Formula	Symmetry	Case	experiment	Theory	Remark	Result
La₆Ir₃Te (lanthanum iridium telluride)	P2₁/m	-	-	r2SCAN+rVV10	-	elastic shear modulus 16 GPa; modulus of elasticity 44 GPa
SrPr₂O₄ (strontium praseodymium oxide)	Pnma	neutral O vacancy (V_O)	-	r2SCAN	4f moments left out	net moment change per monovacancy (ΔM_vac) 0.00 Bohr magnetons
intermetallic Hf₂Ni₂Hg	Cmmm	-	-	r2SCAN	-	volume per atom 16.9 Å^3/atom
Ni₅GeP	P4/mmm	(112) slab, no spin	-	PBEsol	-	surface energy σ 1.76 J m⁻²
Y₂BC	C2/m	-	-	vdW-DF3-opt2	-	net spin moment 0.00 μ_B/atom
CaCu5-type LaNi₅	P6/mmm	(202̄1) slab	LaNi5 (phase not stated): work function = 3.47 eV (1200 to 1450 K, thermionic, at maximum emission current, thermionic emission)	r2SCAN	-	vacuum work function 3.71 eV
Li₄Cu₃Mn₅O₁₆ (lithium copper manganese oxide)	Cm	-	-	r2SCAN	-	formation enthalpy -1.75 eV atom⁻¹
Zn₁₆Si₁₆Sb₃₁P	C2	(110) slab	-	r2SCAN	may be polar	surface energy σ 0.69 J m⁻²
intermetallic Ca₃Pt₂Ga	Fd3̄m	-	-	PBEsol	-	net spin moment 0.08 μ_B/atom
Cd3As2	Ia-3	-	Cd3As2 (tetragonal phase I, I41/acd): bulk modulus = 54 GPa (300 K, high-pressure powder XRD)	r2SCAN+rVV10	-	bulk elastic modulus 58 GPa
Ca₂Ga₃Si (calcium gallium silicide)	Pmm2	-	-	r2SCAN	-	volumetric mass density 3.96 g cm⁻³; formation energy ΔEcp relative to the most competing phases 1 meV per atom; cohesion energy 3.47 eV atom⁻¹; total density of states (TDOS) at EF 0.25 per eV per atom
Zr3Bi	I-4	(101) surface	-	r2SCAN	-	surface energy σ 1.34 J m⁻²